{"compound": "orthorhombic CuHgSBr", "space_group": "Pmma", "system": "(100) in-plane biaxial strain of +1%", "method": "DFT (LDA)", "average electron effective mass [m_e]": 0.33}
{"compound": "orthorhombic TiNbTa2Si8", "space_group": "C222", "system": "(010) in-plane biaxial strain of -3.6%", "method": "PET-OMat-S (machine-learned potential)", "volume per atom [Å^3/atom]": 13.9}
{"compound": "LuGaAl2O6", "space_group": "R3", "method": "SevenNet-0 (machine-learned potential)", "bulk modulus B [GPa]": 180}
{"compound": "monoclinic Li2CoGeO4", "space_group": "P2/m", "system": "+1% [010] uniaxial strain", "method": "DFT-PBEsol", "net magnetic moment μ [μ_B/atom]": 0.38}
{"compound": "GaSe", "system": "atomically thin sheet", "method": "DFT-PBE", "E_vac − E_CBM [eV]": 4.20}
{"compound": "monoclinic TaNb2VO10", "space_group": "Pm", "system": "+1% [010] uniaxial strain", "method": "PBEsol+U", "remark": "doubtful: the differences between the cells may be largely numerical noise or rounding", "direction-averaged hole mass m_h (harmonic mean) [m_e]": 2.460}
{"compound": "tetragonal ScAgTi2O6", "space_group": "I-42m", "method": "PET-OMat-S (machine-learned potential)", "frequency of the lowest Γ-point optical mode (negative values denote imaginary frequencies) [cm^-1]": -211.2}
{"compound": "cubic AgCuPdGe", "space_group": "F-43m", "method": "DFT-PBEsol", "density of electronic states g(E) within roughly 0.2 eV on either side of the Fermi level [states/eV per atom]": 0.401, "average Fermi velocity [10⁵ m/s]": 7.264, "VRH shear modulus G [GPa]": 20.00, "Young's modulus (Voigt–Reuss–Hill average) [GPa]": 57.30, "elastic constant C11 [GPa]": 143.7, "elastic constant C12 [GPa]": 139.3}
{"compound": "A15 Zr3Sn", "method": "DFT (r2SCAN)", "computed band gap E_g [eV]": 0.00, "experiment": "band gap = 0 eV (A15, a metal, no gap)"}
{"compound": "orthorhombic HfNbTi2Si4", "space_group": "Pmmm", "system": "(100) in-plane biaxial strain of +1.6%", "method": "SCAN", "computed band gap E_g [eV]": 0.00}
{"compound": "AuHO2", "system": "atomically thin sheet, uniaxially strained by -1.5% along a shortest lattice vector", "method": "PBE0@PBE", "computed band gap E_g [eV]": 3.92}
{"compound": "tetragonal CaVS3", "space_group": "P4mm", "system": "magnetic ordering: ferromagnetic", "method": "DFT (LDA)", "net magnetic moment μ [μ_B/atom]": 0.20}
{"compound": "SnSiO4", "space_group": "Cmmm", "system": "+1% biaxial strain in the (010) plane", "method": "DFT-PBEsol", "lattice parameter a [Å]": 6.338, "unit cell dimension b [Å]": 6.423, "length of lattice vector c [Å]": 2.986, "D_calc [g/cc]": 5.759, "avg. NN distance r_NN [Å]": 1.855, "shortest bond length from O to its first coordination sphere [Å]": 1.780}
{"compound": "monoclinic Ga6AlSb2As5", "space_group": "Cm", "method": "GFN1-xTB (tight binding)", "VRH shear modulus G [GPa]": 26.62, "Young's modulus (Voigt–Reuss–Hill average) [GPa]": 69.06, "VRH Poisson's ratio": 0.297, "empirical Vickers hardness estimate [GPa]": 4.020, "longitudinal wave velocity of the polycrystalline aggregate [km s⁻¹]": 4.271, "shear sound speed (polycrystalline) [km s⁻¹]": 2.295}
{"compound": "monoclinic ZnCd2WN4", "space_group": "Pc", "system": "(001) in-plane biaxial strain of +0.75%", "method": "DFT-PBE", "direction-averaged hole mass m_h (harmonic mean) [m_e]": 1.306}
{"compound": "orthorhombic Ag5CuSn2", "space_group": "Pmm2", "system": "-1.5% [100] uniaxial strain", "method": "DFT-PBEsol", "lattice parameter a [Å]": 4.641, "unit cell dimension b [Å]": 5.844, "length of lattice vector c [Å]": 5.136, "D_calc [g/cc]": 10.02, "avg. NN distance r_NN [Å]": 2.858, "shortest bond length from Ag to its first coordination sphere [Å]": 2.843}
{"compound": "CdZnTe2", "space_group": "P-4m2", "method": "GLLB-SC", "computed min. direct gap [eV]": 1.344}
{"compound": "trigonal In5GaN6", "space_group": "P3m1", "method": "hybrid DFT (HSE06)", "computed min. direct gap [eV]": 0.861}
{"compound": "B20 RuSi", "method": "DFT-PBEsol", "computed band gap E_g [eV]": 0.22, "experiment": "band gap = 0.26 eV (electrical transport)"}
{"compound": "RbLi6BiO6", "space_group": "R-3m", "method": "DFT-PBE", "elastic-constant Debye temperature T_D [K]": 476.6}
{"compound": "tetragonal Fe6PtCu", "space_group": "P4/mmm", "system": "at the lattice parameters of Fe6PtAu", "method": "DFT-PBEsol", "computed band gap E_g [eV]": 0.00}
{"compound": "monoclinic NaZnBO3", "space_group": "C2/c", "method": "LAK", "remark": "doubtful: it includes the strain energy of another functional's geometry", "enthalpy of formation [eV atom⁻¹]": -2.18}
{"compound": "Heusler MnCo2Si", "space_group": "Fm-3m", "method": "DFT (r2SCAN)", "volume per atom [Å^3/atom]": 10.9, "experiment": "volume = 11.09 Å³/atom (diffraction)"}
{"compound": "rutile TiO2", "method": "DFT (LDA)", "computed min. direct gap [eV]": 1.851, "experiment": "smallest direct gap = 3.2 eV (rutile)"}
{"compound": "WMoTe4", "space_group": "P3m1", "method": "MACE-MPA-0 (machine-learned potential)", "remark": "doubtful: it includes the strain energy of another functional's geometry", "ΔE relative to the P-3m1 configuration [meV atom⁻¹]": -0.022}
{"compound": "rhombohedral LiInPI", "space_group": "R3m", "system": "at 1 GPa", "method": "DFT-PBEsol", "lattice parameter a [Å]": 4.024, "length of lattice vector c [Å]": 20.17, "D_calc [g/cc]": 4.925, "avg. NN distance r_NN [Å]": 2.690, "shortest bond length from P to its first coordination sphere [Å]": 2.526, "longest P–neighbour distance in the first coordination sphere [Å]": 2.526}
{"compound": "tetragonal MoCoNiSi6", "space_group": "I4mm", "system": "+3% biaxial strain in (001), no Poisson relaxation", "method": "PET-OMAD-S (machine-learned potential)", "E(ε) − E(0) [meV atom⁻¹]": 24.96, "half-trace of the in-plane stress tensor (compression negative) [GPa]": 9.170}
{"compound": "cubic WSe3", "space_group": "Pm-3m", "method": "DFT-PBE", "remark": "doubtful", "average Fermi velocity [10⁵ m/s]": 5.441}
{"compound": "Al3BN4", "space_group": "Pm", "method": "DFT-PBE", "average electron effective mass [m_e]": 0.39}
{"compound": "orthorhombic Y4ZrCo25", "space_group": "Cmmm", "method": "DFT-PBE", "lattice parameter a [Å]": 4.879, "unit cell dimension b [Å]": 42.38, "length of lattice vector c [Å]": 3.949}
{"compound": "orthorhombic Rb2Pt3S4", "space_group": "Fmmm", "method": "hybrid DFT (HSE06)", "computed min. direct gap [eV]": 2.598}
{"compound": "tetragonal Na2Mn2PAs", "space_group": "P4mm", "system": "collinear AFM, moments changing sign from one (110) plane to the next", "method": "DFT (r2SCAN)", "net magnetic moment μ [μ_B/atom]": 0.00}